| Crystal | Space group | System | Functional | Result | measured |
|---|---|---|---|---|---|
| As$_3$Cu$_2$ScTi | R3m | - | r2SCAN | shear modulus 52 GPa; Young's modulus 134 GPa | - |
| GaVO3 | P-1 | - | r2SCAN+U | crystal density 5.15 g/cm3; formation energy with respect to competing phases 5 meV per atom | - |
| CuPb$_2$Sn | I4/mcm | - | r2SCAN | crystal density 9.93 g/cm3; formation energy with respect to competing phases 80 meV per atom; atomization energy per atom 3.12 eV atom⁻¹; DOS at the Fermi level 0.40 per eV per atom | - |
| lead pyroarsenate (Pb$_2$As$_2$O$_7$) | C2 | - | r2SCAN | formation energy -1.39 eV atom⁻¹ | - |
| Swarts reagent (SbF$_3$) | Ama2 | - | r2SCAN+rVV10 | cell volume per atom 15.5 Å³/atom | volume = 16.76 Å³/atom (diffraction) |
| Y$_2$Zn$_3$ | Cmcm | - | r2SCAN | formation energy -0.40 eV atom⁻¹ | - |
| Ba$_4$Cd$_4$FHNd$_4$ | I$\bar{4}$ | - | r2SCAN+rVV10 | cell volume per atom 32.1 Å³/atom | - |
| As$_6$CaO$_{24}$Th$_4$ | P1 | neutral O vacancy defect | r2SCAN | change in total cell magnetization due to one vacancy 0.00 μ_B | - |
| In$_2$N$_4$NaV | P3$_1$21 | - | a learned potential, on a structure that the potential relaxed and DFT didn't | volume after relaxation with a machine-learning interatomic potential instead of DFT 14.22 Å³/atom; MLFF formation energy E$_{form}$ of the MLFF-optimised structure without DFT re-optimisation -0.228 eV atom⁻¹; energy relative to competing phases from a machine-learning potential, on a geometry optimized with the potential but not with DFT 134 meV per atom | - |
| As$_2$W$_7$(001) surface | I4/mmm | - | r2SCAN | γ$_{surf}$ 0.13 J/m2 | - |
| (H3O)2(N2O5)(NO3)2 | P-1 | - | r2SCAN+rVV10 | incompressibility 11 GPa | - |
| AlGaSe$_3$ | C2/m | - | rev-vdW-DF2 | cell volume per atom 23.7 Å³/atom | - |
| BeO$_2$Zn | Pna2$_1$ | - | the study of doping limits (r2SCAN, against HSE06's band edges) | p-type Fermi level limit above E$_v$ 0.59 eV; n-type doping limit below the CBM 0.10 eV | - |
| CrO$_6$Sc$_3$ | R$\bar{3}$ | - | r2SCAN | shear modulus 87 GPa; Young's modulus 226 GPa | - |
| GeO$_6$Sn$_2$ | Pbcn | - | the study of doping limits (r2SCAN, against HSE06's band edges) | p-type Fermi level limit above E$_v$ 1.25 eV; n-type doping limit below the CBM -1.98 eV | - |
| germanium(II) sulfide (GeS) | P2$_1$3 | N substitutional on S | r2SCAN+rVV10, against HSE06's band edges | E$_A$ − E$_V$ for N 0.37 eV; deepest defect energy level (above the VBM or below the CBM, whichever is closer) 0.37 eV | - |
| OsPrSi | Pnma | - | r2SCAN | incompressibility 133 GPa | - |
| O$_2$Sc$_2$Te | P2$_1$/m | - | r2SCAN+rVV10 | crystal density 4.90 g/cm3; atomization energy per atom 6.41 eV atom⁻¹ | - |
| NbV7O20 | P1 | - | HSE06 | calculated smallest direct gap 3.14 eV | - |
| Bi$_{13}$Lu$_3$O$_{24}$ | R3 | - | r2SCAN | net spin moment 0.00 μB/atom | - |
| C$_2$Cl$_2$O$_2$Ru | C2/c | - | r2SCAN | incompressibility 8 GPa | - |
| Lu$_7$CmMo$_{12}$O$_{48}$ | P1 | - | r2SCAN | cell volume per atom 20.2 Å³/atom | - |
| Ca$_5$Te$_3$ | P4/nmm | - | r2SCAN+rVV10, for its lowest face | surface energy 0.37 J/m2; Φ 2.86 eV | - |
| Bi$_2$Mg$_5$NiO$_9$ | Aem2 | - | PBE0 | maximum local magnetic moment 1.67 μ_B; magnetization 0.00 T; energy of the lowest non-ferromagnetic order relative to the ferromagnetic state -71 meV per magnetic atom | - |